First-principles data

[r²SCAN] Mn₂CoGe₂ [I4/mmm, tetragonal]: energy of formation = 0.0 eV/atom
[r²SCAN] Heusler Fe₂TiSn: energy of formation = -0.1 eV/atom
[r²SCAN] Ba2Fe2O5 [P4/mmm]: energy of formation = -2.3 eV/atom
[GGA-PBEsol] B2 ScRu: energy of formation = -0.5 eV/atom; vs expt.: formation enthalpy -89 kJ/mol, or -0.4612 eV/atom (powder, direct synthesis calorimetry)
[r2SCAN+rVV10] YMnAsO [P4/nmm, tetragonal]: energy of formation = -2.2 eV/atom
[r2SCAN+U] CoFe3O6 [C2]: energy of formation = -1.5 eV/atom
[r²SCAN] YZnPO [P6₃mc, hexagonal]: energy of formation = -2.1 eV/atom
[r²SCAN] MgZn2-type Mo₂Ni₃Si: energy of formation = -0.3 eV/atom
[GGA-PBE] L21 Ni₂MnSb: energy of formation = -0.1 eV/atom
[r²SCAN] ordered MnAs₀.₅P₀.₅ [R3m, rhombohedral]: energy of formation = -0.2 eV/atom
[r²SCAN] Mg₂NiCo₂Se₅ [I4̄m2, tetragonal]: energy of formation = -0.7 eV/atom
[r²SCAN] FeCoB [P4/mbm]: energy of formation = -0.2 eV/atom
[r²SCAN] HfRuP [P-62m]: energy of formation = -1.1 eV/atom
[r²SCAN] Heusler Pd₂MnAl [Fm3̄m, cubic]: energy of formation = -0.7 eV/atom
[r²SCAN] K2NiF4-type La₂NiO₄: energy of formation = -3.0 eV/atom
[r²SCAN] MnAl [Pnma, orthorhombic]: energy of formation = -0.3 eV/atom; vs expt.: MnAl (phase not stated): formation enthalpy -43.4 kJ/mol
[r²SCAN] La2Co2Br [P-6m2]: energy of formation = -0.7 eV/atom
[r²SCAN] TiFe [Pm3̄m, cubic]: energy of formation = -0.2 eV/atom; vs expt.: formation enthalpy -45 kJ/mol, or -0.233 eV per atom (at 298 K, by solution calorimetry)